First-principles data

- Cd4SSe2Te (space group Amm2): Stillinger-Weber (force field) lowest optical phonon frequency at Γ (imaginary shown as negative) 67.51 cm^-1
- HgPbZn3S3Te2 (space group Cm): DFT-PBEsol lowest optical phonon frequency at Γ (imaginary shown as negative) 15.85 cm^-1
- NaAlGeO4 (space group I-4): r²SCAN+rVV10 volume 13.7 Å³/atom
- Ag2CdGeS4 (space group I-42m), uniaxially strained by +2% along [100]: DFT-PBEsol elastic strain energy 0.841 meV atom⁻¹, stress along the uniaxial loading direction (positive for tension) 0.619 GPa
- ordered AlP0.5Sb0.5 (space group R3m), P = 4 GPa: MVS calculated band-gap energy 0.66 eV
- Co3Si (space group P6_3/mmc), uniaxially strained by +2.4% along [0001], zero transverse strain: DFT-PBEsol average DOS within approximately ±0.2 eV of the Fermi level 1.164 states/eV per atom, elastic strain energy 9.039 meV atom⁻¹, stress along the uniaxial loading direction (positive for tension) 11.54 GPa
- MgSn2O5 (space group Cmcm): PET-OMAD-S (machine-learned potential) volume 13.1 Å³/atom
- FeCo3Pd2 (space group P2/m), fixed FeCo3Ni2 cell: optB86b-vdW average DOS within approximately ±0.2 eV of the Fermi level 1.053 states/eV per atom, spin polarization near EF -43.21 %, largest on-site spin moment 2.359 μB
- CaRhO6Cl (space group P312): SevenNet-0 (machine-learned potential) lowest optical phonon frequency at Γ (imaginary shown as negative) -204.2 cm^-1
- YTeI (space group P4/nmm): DFT-HSE06 calculated band-gap energy 1.48 eV
- LuVO4 (space group Cmcm): DFT-HSE06 calculated band-gap energy 4.85 eV [experiment: LuVO4 (I41/amd): band gap 3.76 eV (optical absorption)]
- LiBiW2O8 (space group I-4): DFT-r2SCAN ΔEf -2.14 eV atom⁻¹